At the hybrid DFT (HSE06) level, Se substituting for O (site 4 of 4) in UCu2P2O10 (space group C2/m) (1 in 20) shows a calculated gap between filled and empty levels of 1.937 eV, a net spin moment of the cell of 0.000 μB and a largest spin moment on one atom of 0.787 μB. According to r2SCAN+rVV10, a (010)-oriented SrCF surface (space group C2/m) (6.1 Å thick film) has a calculated band gap of 3.73 eV. According to DFT (r2SCAN), a Mg atom occupying a Zr lattice site (6-fold site) in Zr3AlC2 MAX phase (1/24 substitution) has a substitution energy of 3.48 eV. At the DFT-PBEsol level, Sc8As3Te3Se (space group R-3m) shows a density of states within about 0.4 eV of the Fermi level of 0.524 states/eV per atom. At the DFT-PBEsol level, a neutral vacancy on the Ti sublattice in titanium copper silicide (Ti3Cu4Si2) (space group P-62m) (vs. pure elements, 27 atoms/cell) shows a formation energy of 3.18 eV. At the DFT (r2SCAN) level, ordered SrPbSi0.5Ge0.5 (space group Pmn21) shows a density of states within about 0.4 eV of the Fermi level of 0.499 states/eV per atom and an energy of mixing from SrPbSi and SrPbGe in the Pnma structure of 0.208 meV/atom. At the BLYP level, Au2SeSO8 (space group P-4) (remark: doubtful: the average over energy may be far from the value at the Fermi level itself, and can even change the other way) shows a density of states within about 0.4 eV of the Fermi level of 0.435 states/eV per atom. According to DFT-PBEsol, a (001)-oriented GaAl2PAs2 surface (space group Immm) (17.0 Å thick film) has a density of states within about 0.2 eV of the Fermi level of 0.399 states/eV per atom. According to DFT-PBEsol, the Fe-Co compound Fe2Co3 (space group P-6m2) (remark: doubtful) has a density of states within about 0.4 eV of the Fermi level of 1.246 states/eV per atom, a spin polarisation near the Fermi level of -12.81 % and a largest spin moment on one atom of 1.620 μB. At the DFT-PBEsol level, the (110) surface of YZrZn2 (space group Fm-3m) (9.6 Å film) shows a work function of 3.76 eV. According to optB88-vdW, a Se atom occupying an I lattice site (site 1 of 2) in S4O15I2 (space group P1) (25% Se doping) has a net spin moment of the cell of 1 μB. According to optB86b-vdW, HfPd14Ag (space group P4/mmm) has a density of states within about 0.4 eV of the Fermi level of 1.150 states/eV per atom. At the DFT-PBEsol level, the (110) face of Mg-Rh-Cu compound Mg3RhCu2 (space group P4/mmm) (11.1 Å thick film) shows a surface energy of 1.35 J/m². According to mBEEF, Zr2TiPdNi3As4 (space group Pm) has a calculated gap between filled and empty levels of 0.000 eV. At the hybrid DFT (HSE06) level, chalcopyrite cadmium germanium phosphide shows a calculated band gap of 1.78 eV. In experiments on it, the band gap is 1.8 eV. At the WC level, InGaPSb (space group P3m1) shows a density of states within about 0.4 eV of the Fermi level of 0.199 states/eV per atom.